First-principles data

Crystal & Symmetry & Case & Method & Remark & Result & experiment \\
\hline
triclinic C₁₇H₂₂B₁₀ & P1̄ & at 1 GPa & r2SCAN+D3(BJ) & - & lowest ω_opt(Γ) (< 0 if imaginary) 52.14 cm⁻¹ & - \\
hexagonal AlGa₂N₂Sb & P6₃mc & - & HSE06 & doubtful & mean density of states in a window of roughly ±0.4 eV centred on EF 0.140 states/eV per atom & - \\
trigonal Ga₂Ge₂S₅ & P3̄m1 & -3.6% biaxial strain in the (0001) plane, other dimensions held & SCAN & - & mean density of states in a window of roughly ±0.2 eV centred on EF 0.134 states/eV per atom & - \\
cubic NbSi & F4̄3m & - & r2SCAN & - & formation enthalpy 0.87 eV atom⁻¹ & - \\
monoclinic Br₄C₆O₆Ru₂ & C2/m & - & r2SCAN+rVV10 & - & atomic volume 18.9 Å3/atom & - \\
rhombohedral C₂Ge₅Hf₃Si₄ & R3m & - & LDA & - & computed bandgap energy 0.00 eV & - \\
NbAl2Co & I4/mmm & spins alternating (001) planes & PBEsol & - & mean density of states in a window of roughly ±0.4 eV centred on EF 1.103 states/eV per atom; maximum atom-resolved spin moment 0.681 Bohr magnetons; total energy with respect to the ferromagnetically initialised solution 6.42 meV per Co atom & - \\
rhombohedral Al₃As₆In₄P & R3m & - & SevenNet-0 (machine-learned potential) & - & arithmetic mean of the Voigt and Reuss shear moduli 21.60 GPa; E_Hill 57.13 GPa; elastic modulus C11 86.65 GPa; elastic modulus C12 41.14 GPa; elastic modulus C13 34.03 GPa; elastic modulus C33 90.39 GPa & - \\
Al2SnSe & I-42d & - & r2SCAN & - & atomic volume 26.8 Å3/atom & - \\
monoclinic Cu₄Ni₂Sb₇Sn & Pm & - & r2SCAN & - & atomic volume 20.3 Å3/atom & - \\
Zn6TeS5 & P31m & - & PBEsol & - & directional harmonic mean hole mass ⟨1/mh*⟩⁻¹ 0.387 mₑ; arithmetic mean of the Voigt and Reuss shear moduli 31.36 GPa; E_Hill 82.16 GPa; elastic modulus C11 115.7 GPa; elastic modulus C12 53.93 GPa & - \\
Ge2Si3 & Imma & +2% biaxial strain in the (010) plane, other dimensions held & r2SCAN & - & average distance from each atom to its closest neighbor 2.407 Å; shortest Si–neighbor distance in the first coordination shell 2.384 Å; maximum first-shell bond length around silicon 2.440 Å & - \\
tetragonal AsAu₄In₂Sb & I4/mmm & - & HSE06 & - & computed bandgap energy 0.00 eV & - \\
tetragonal Pd₄RhSc₅ & P4/mmm & -1% biaxial strain in the (100) plane & r2SCAN & - & mean density of states in a window of roughly ±0.2 eV centred on EF 0.559 states/eV per atom; average in-plane stress (σxx + σyy)/2 (tensile > 0) -1.952 GPa & - \\
trigonal AuIn₂Ni & P3m1 & - & PBEsol & - & mean density of states in a window of roughly ±0.2 eV centred on EF 0.501 states/eV per atom & - \\
orthorhombic Fe₂IrZn & Cmmm & spins parallel & LDA & - & net magnetic moment μ 1.11 μB/atom & - \\
tetragonal CoNRhSr₂ & P4/mmm & - & HSE06 & - & mean density of states in a window of roughly ±0.2 eV centred on EF 0.284 states/eV per atom; spin polarisation of the electronic states near the Fermi level -4.16 %; maximum atom-resolved spin moment 1.944 Bohr magnetons & - \\
monoclinic Ca₂GaTe₄ & P2₁/m & - & r2SCAN & doubtful: the result may have an error that comes from the set-up or the analysis & mean first-shell distance at the Ca site 3.451 Å & - \\
Ru3PtAl4 & R-3m & +0.75% biaxial strain in the (0001) plane & r2SCAN & - & strain energy per atom 1.969 meV per atom; average in-plane stress (σxx + σyy)/2 (tensile > 0) 3.235 GPa & - \\
triclinic Ge₄Pt₂Ta₃Zr & P1 & P1 order with 50% unlike pairs & r2SCAN & - & mean density of states in a window of roughly ±0.4 eV centred on EF 0.407 states/eV per atom & - \\
tetragonal CoNiP & P4/nmm & - & MACE-MPA-0 (machine-learned potential) & - & bulk modulus K 215 GPa & - \\
monoclinic C₂H₈N₄O₃ & P2₁/c & at 1 GPa & PET-OMat-S+D3(BJ) (machine-learned potential) & - & atomic volume 8.1 Å3/atom & C2H8N4O3 (P21/c) at ambient pressure: volume = 8.65 Å³/atom (293 K, diffraction) \\
trigonal Mg₆S₂SeTe₃ & P3m1 & - & OFR2 & - & computed minimum direct energy gap 1.784 eV & - \\
SeSn & - & 2D slab, +6% biaxial strain in its plane & r2SCAN & doubtful: it relaxed to a cell whose proportions differ from the given one's by over 8% & IP 5.20 eV & - \\